Formula; Space group; System; Method; Average volume per atom [A^3/atom]; experiment
LiO2Cl; Cmcm; -; r2SCAN; 14.1; LiO2Cl (P42/ncm): volume 14.35 Å³/atom (293 K, diffraction)
ordered Be2Zr0.5Ti0.5; Immm; biaxial ε_∥ = -1%, (001) plane; PET-MAD-S 1.6 (machine-learned potential); 12.5; -
scandium zirconium zinc carbide Sc2ZrZnC; P4/mmm; -; HSE06; 18.1; -
magnesium indium selenide MgIn2Se4; I-4; -; HSE06; 29.0; -
intermetallic MgNbPt2; P4/mmm; -; LAK; 16.3; -
Ta2W3Ru2; R-3m; -; r2SCAN+SOC; 15.8; -
zinc tin chloride ZnSnCl6; R-3; -; PET-MAD-S 1.6+D3(BJ) (machine-learned potential); 22.4; -
ordered Mo3Ge0.5Si0.5; Pm-3; -; r2SCAN; 14.8; -
lithium niobate-type ZnGeO3; -; -; HISS; 9.3; -
Nowotny–Juza LiZnP; -; -; PBEsol; 15.1; volume 16.08 Å³/atom (diffraction)
Ra2AsI; R-3m; -; PET-MAD-S 1.6 (machine-learned potential); 47.2; -
magnesium cadmium zinc oxide Mg2CdZnO4; P-4m2; -; LDA; 12.5; -
titanium nitride Ti4N3; Cmmm; -; r2SCAN+D3(BJ); 10.6; -
Fr2K2OBrCl; I4mm; -; rSCAN; 35.6; -
BaAu2SiTe3Se; Cm; -; rev-vdW-DF2; 30.1; -
TaGa3; Fmmm; -; MACE-MPA-0 (machine-learned potential); 15.7; TaGa3 (I4/mmm): volume 16.05 Å³/atom (diffraction)